First-principles data

We ran DFT (PBEsol) on AlB2-type ScB<sub>2</sub> (P6/mmm, No. 191) and found that its volume is 10 Å³/atom. Experiment gives it a volume of 10.08 Å³/atom (diffraction).
When the Au-In-Ag compound Au<sub>2</sub>In<sub>3</sub>Ag (P-4m2, No. 115) is calculated with DFT (PBEsol), the volume is 22 Å³/atom.
We ran HSE06 hybrid DFT on MgSrNF (R3m) (remark: doubtful: two programs disagree under PBEsol) and found that its volume is 19 Å³/atom.
When ordered Na<sub>0.5</sub>Li<sub>1.5</sub>BF<sub>5</sub> (C2/m, No. 12) ((001) plane strained biaxially by +0.5%) is calculated with HSE06 hybrid DFT, the volume is 11 Å³/atom.
When Br1 Cl2 K1 (R-3m, No. 166) is calculated with DFT-LDA, the volume is 25 Å³/atom.
We ran DFT (PBEsol) on cadmium tantalum oxide (Cd<sub>2</sub>Ta<sub>2</sub>O<sub>7</sub>) (Fd-3m, No. 227) and found that its volume is 13 Å³/atom. Measurements on Cd2Ta2O7 (Fd-3m) find a volume of 12.71 Å³/atom (diffraction).
When Ca3 Se1 Te2 (P-3m1, No. 164) is calculated with DFT (PBEsol), the volume is 29 Å³/atom.
When Ti2AlC (R-3m) (-1.5% biaxial strain in the (11-20) plane) is calculated with PET-OMat-S (machine-learned potential), the volume is 14 Å³/atom.